Simulation summary

formula & symmetry & case & functional & calculated minimum direct band gap [eV] & experiment \\
\hline
K2TaNbO6 & P4mm, no. 99 & - & HSE03 & 3.507 & - \\
Ba2HfTiO6 & P4/mmm, no. 123 & at 8 GPa & HSE06 & 3.983 & - \\
Li2TaNbO6 & C2 & -2.25% biaxial strain in the (001) plane & AM05 & 3.709 & - \\
demicheleite-(Br) (BiSBr) & Pnma & +2.25% uniaxial strain along [010], other dimensions held & PBE0@PBE & 3.357 & BiSBr (Pnma): smallest direct gap 2.03 eV (film, photothermal deflection spectroscopy) \\
CuTe2Cl & - & atomically thin sheet, +1.2% biaxial strain in its plane & HSE06+D3(BJ) & 2.167 & - \\
iridium triantimonide (IrSb3) & Im-3, no. 204 & - & PBEsol & 0.171 & - \\
double perovskite cesium sodium scandium chloride & - & - & r2SCAN & 4.421 & - \\
PbCdSSe & P3m1, no. 156 & - & AM05+SOC & 0.620 & - \\
thiogallate-type cadmium aluminum sulfide & - & +1.2% biaxial strain in the (110) plane & PBE0@PBE & 4.572 & unstrained CdAl2S4 (tetragonal, I-4): band gap 4.2 eV (approximate) \\
PbGeCO & P3m1, no. 156 & on the lattice of PbSnCO & HSEsol & 1.677 & - \\
WMoSe3Te & - & atomically thin sheet, +1.5% uniaxial strain in its plane, at right angles to a shortest lattice vector, other dimensions held & PBE & 1.237 & - \\
BaSi6N8 & Imm2, no. 44 & +5.4% shear strain between [001] and [010] & PBEsol & 3.557 & - \\